DD-RSH-CAM+SOC run on Nb2Cu4TlKS8 (No. 6), (100) biaxial strain, ε = +1% finished: computed direct band gap = 3.086 eV
GGA-PBEsol run on Zn2CdMgSe4 (No. 111) finished: formation energy = -0.77 eV/atom
LDA (VWN) run on AlW2Ta2 (No. 139) finished: N(E) within ~0.2 eV of EF = 0.784 states/eV per atom
HSE run on AlTa4Ge (No. 97) finished: single-crystal elastic constant C33 = 352.7 GPa, single-crystal elastic constant C44 = 167.2 GPa, polycrystalline Poisson's ratio ν (Hill average) = 0.259, speed of sound (longitudinal, polycrystalline) = 5.217 km s⁻¹, transverse sound velocity vt of the polycrystalline aggregate = 2.975 km s⁻¹, elastic Debye temperature θD = 384.1 K
PET-OMAD-S (machine-learned potential) run on V3Zr3N4 (No. 155) finished: lowest zone-center optical phonon frequency (negative if imaginary) = 162.7 cm⁻¹
PET-OMAD-S (machine-learned potential) run on Al2Y6O (No. 225) finished: volume per atom = 23.6 Å³ per atom
HSE12s run on rubidium aluminum molybdate (No. 164) finished: computed direct band gap = 5.632 eV
GGA-PBEsol run on YIn3 (I4/mmm) finished: 300 K lattice-scattering resistivity in the basal plane = 20.54 uOhm cm, phonon resistivity ρph parallel to c at T = 300 K = 18.12 uOhm cm, electron-phonon coupling constant λ = 0.539, electron MFP at 300 K = 6.176 nm [measured: YIn3 (Pm-3m): resistivity 8 μΩ cm (single crystal, 295 K, four-wire resistance)]
HSE run on MnFr2I5Cl (No. 107) finished: magnetization M = 0.33 μB per atom
r²SCAN+D3(BJ)-ATM run on AuAg2Na3F6 (No. 12), (001) biaxial strain, ε = +1.6% finished: average high-frequency dielectric constant = 3.137, polarization-averaged long-wavelength refractive index = 1.771
HSE run on Zn3Hg2S2Te3 (No. 44) finished: computed direct band gap = 0.703 eV, hole effective mass mh* harmonically averaged over directions = 0.212 mₑ
GGA-PBEsol run on AuAgCuNa3C6 (No. 8) (remark: doubtful) finished: low-frequency dielectric constant = 7.0
GGA-PBEsol run on Ti3HfP4 (No. 221), at the lattice parameters of HfZr3P4 finished: N(E) within ~0.2 eV of EF = 0.715 states/eV per atom
GGA-PBEsol run on PtRh2 (Cmcm) finished: lowest zone-center optical phonon frequency (negative if imaginary) = 103.8 cm⁻¹, electron-phonon coupling constant λ = 0.597, electron MFP at 300 K = 3.540 nm
HSEsol run on AlCo3Mn2 (No. 65) (remark: doubtful; without LO-TO splitting) finished: highest optical phonon frequency at Γ = 366 cm⁻¹
TM run on Cu2SrO2 (No. 141) finished: volume per atom = 14.3 Å³ per atom
optB86b-vdW run on InY3Mg2 (No. 164) finished: N(E) within ~0.2 eV of EF = 0.942 states/eV per atom
revPBE0 run on Bi2Sr2Ba (No. 164) finished: computed direct band gap = 1.935 eV
r²SCAN run on Cu4SrP2 (No. 166) finished: formation energy = -0.47 eV/atom
TM run on Ni2MgSi2 (No. 139) finished: computed band gap Eg = 0.00 eV
PET-OMat-S (machine-learned potential) run on IrAgCuAl (F-43m) finished: formation energy = -0.22 eV/atom
GGA-PBEsol run on CuAg2Pt3 (No. 164) finished: N(E) within ~0.2 eV of EF = 0.411 states/eV per atom, G_Hill = 72.17 GPa, Hill-averaged Young's modulus = 194.0 GPa, single-crystal elastic constant C11 = 360.9 GPa, single-crystal elastic constant C12 = 150.3 GPa, single-crystal elastic constant C13 = 132.0 GPa
GGA-PBEsol run on NaNCO (No. 160) finished: formation energy = -0.97 eV/atom [measured: formation enthalpy -405 kJ/mol (298.15 K, critically evaluated thermochemical data)]
WC run on FeK2GeTe4 (No. 121) (remark: doubtful: it includes the strain energy of another functional's geometry) finished: formation energy = -0.39 eV/atom
GGA-PBEsol run on MoHfGe (No. 62) finished: N(E) within ~0.4 eV of EF = 0.461 states/eV per atom
r²SCAN run on GeO2 (C2/c) finished: formation energy = -1.76 eV/atom [measured: GeO2 (phase not stated): formation enthalpy -536.8 kJ/mol (298 K)]
r²SCAN run on reidite-type hafnium silicate, (110) biaxial strain, ε = -2.4% (remark: without LO-TO splitting) finished: highest optical phonon frequency at Γ = 944 cm⁻¹ [measured: unstrained HfSiO4 (I41/amd): highest zone-centre phonon 1018 cm⁻¹ (Raman spectroscopy)]
r²SCAN+D3(BJ)-ATM run on TiAg2MgS4 (No. 82) finished: low-frequency dielectric constant = 9.6
vdW-DF2 run on CaTc2O8 (P-3m1) finished: formation energy = -2.23 eV/atom
PET-OMat-S (machine-learned potential) run on MoCr3Nb2 (No. 166), (0001) biaxial strain, ε = +0.5% finished: volume per atom = 14.9 Å³ per atom
MACE-MPA-0 (machine-learned potential) run on ZrCe2CaO6 (No. 148) (remark: without LO-TO splitting) finished: highest optical phonon frequency at Γ = 559 cm⁻¹
LDA run on Cs2PtF4Cl2 (I4/mmm) finished: formation energy = -2.07 eV/atom